Calculated properties

With PBE0@PBE, we obtain for KBiS2 (space group R-3m) a computed electronic band gap of 2.8 eV. When it is measured, the band gap is 1.55 eV (powder, diffuse reflectance). Calculations on CdZnSeTe (space group R3m) with HSE06 hybrid DFT yield a computed electronic band gap of 1.7 eV. With HSE06@PBE, we obtain for Al5GaP2As4 (space group #8) a computed electronic band gap of 2.1 eV. With PBE+rVV10L, we obtain for the (0 0 1) face of orthorhombic Co2P (film thickness 6.5 Å) a computed electronic band gap of 0.0 eV. Calculations on the (11-20) face of AlInCTe (space group #160) (film thickness 7.7 Å) with DFT (PBEsol) yield a computed electronic band gap of 1.0 eV. Calculations on the (110) surface of zinc-blende GaSb (space group F-43m) (13.0 Å film) with HSE06@PBE yield a computed electronic band gap of 0.9 eV. In the lab, bulk GaSb (F-43m) shows a band gap of 0.67 eV (298 K). With WC, we obtain for fluorite MgF2 (space group #225) a computed electronic band gap of 6.0 eV. In experiments on MgF2 (P42/mnm), the band gap is 12.4 eV (reflectance). Calculations on Si3Ge2Sn (space group Imm2) with DFT (PBE) yield a computed electronic band gap of 0.3 eV. With HSE06@PBE, we obtain for a nanosheet of In2SeS (space group #6) (thickness of 2 layers) a computed electronic band gap of 1.9 eV. Calculations on a nanosheet of Al2TeSe with PBE0@PBE yield a computed electronic band gap of 2.8 eV. With r2SCAN+D4, we obtain for the (11-20) face of CuAgLi4Sb2 (space group #160) (film thickness 9.2 Å) a computed electronic band gap of 0.5 eV. Calculations on HfSiO4 (space group #4) with PW91 yield a computed electronic band gap of 4.8 eV. Experimentally, HfSiO4 (amorphous) has a band gap of 6.0 eV. Calculations on the (0 1 0) face of CrB-type YGe (film thickness 16.1 Å) with DFT (PBEsol) yield a computed electronic band gap of 0.0 eV. Experiment gives bulk YGe (Cmcm) a band gap of 0 eV (metallic, no gap). Calculations on ZnCdMgTe3 (space group #156) with PBE0@PBE yield a computed electronic band gap of 2.4 eV. Calculations on a nanosheet of 1T-SnSSe (thickness of 4 layers) with DFT-LDA yield a computed electronic band gap of 0.4 eV. In experiments on SnSSe (alloy, P-3m1), the band gap is 1.59 eV (nanostructure, diffuse reflectance). With optB88-vdW, we obtain for the (1 1 0) face of bcc Fe (space group #229) (film thickness 16.0 Å) a computed electronic band gap of 0.0 eV. In experiments on bulk Fe (Im-3m), the band gap is 0 eV (a metal, no gap). Calculations on BiSbSeTe2 (space group #12) with PBE+D3(BJ) yield a computed electronic band gap of 0.0 eV. Calculations on massicot (PbO) with WC yield a computed electronic band gap of 2.0 eV. Experiment gives it a band gap of 2.7 eV (orthorhombic, indirect). Calculations on the (11-20) face of AlGaInP3 (space group #156) (film thickness 4.0 Å) with HSE06@PBE yield a computed electronic band gap of 2.7 eV. Calculations on a nanosheet of MoSeTe (space group #8) (1-layer) with rev-vdW-DF2 yield a computed electronic band gap of 1.3 eV. Calculations on spinel Co2MgO4 with HSE06 hybrid DFT yield a computed electronic band gap of 4.1 eV. With HSEsol, we obtain for 2H-SnS2 a computed electronic band gap of 2.0 eV. Experiment gives SnS2 (P-3m1) a band gap of 2.28 eV (single crystal, XPS and inverse photoemission). Calculations on Ta2AgLiTe6 (space group #12) with revPBE yield a computed electronic band gap of 0.0 eV. Calculations on WMo2VSO7 (space group Cm) with rVV10 yield a computed electronic band gap of 0.0 eV. Calculations on a sheet of SnSeTe (space group P3m1) (1 layer) with PBEsol+D3(BJ) yield a computed electronic band gap of 0.0 eV. With PBE+rVV10L, we obtain for a nanosheet of SnTiS4 (space group #12) (thickness of 2 layers) a computed electronic band gap of 0.0 eV. Calculations on Ag2Li3F5 (space group #71) with HSE06+D3(BJ) yield a computed electronic band gap of 2.6 eV. Calculations on a (10-10) thin film of CuAl (t_film ≈ 7 Å, surface ∥ parent {211}_cubic, outermost Cu → Ag) with DFT (PBEsol) yield a computed electronic band gap of 0.0 eV. Calculations on a nanosheet of 3R-WS2 (space group #160) (thickness of 3 layers) with rev-vdW-DF2 yield a computed electronic band gap of 1.2 eV. As measured, WS2 (R3m) has an optical gap of 2.12 eV (nanostructure, 1 layer, 12 K, reflection contrast). Calculations on θ-Al2O3 (space group C2/m) with DFT (PBE) yield a computed electronic band gap of 4.6 eV. As measured, Al2O3 (C2/m) has a band gap of 7.4 eV (θ). With DFT (PBE), we obtain for a (100) thin film of MoW4 (t_film ≈ 13 Å, surface ∥ parent {211}_cubic, outermost W → Ru) a computed electronic band gap of 0.0 eV. Calculations on CdSrNa2Sb2 (space group #26) with PW91 yield a computed electronic band gap of 0.3 eV.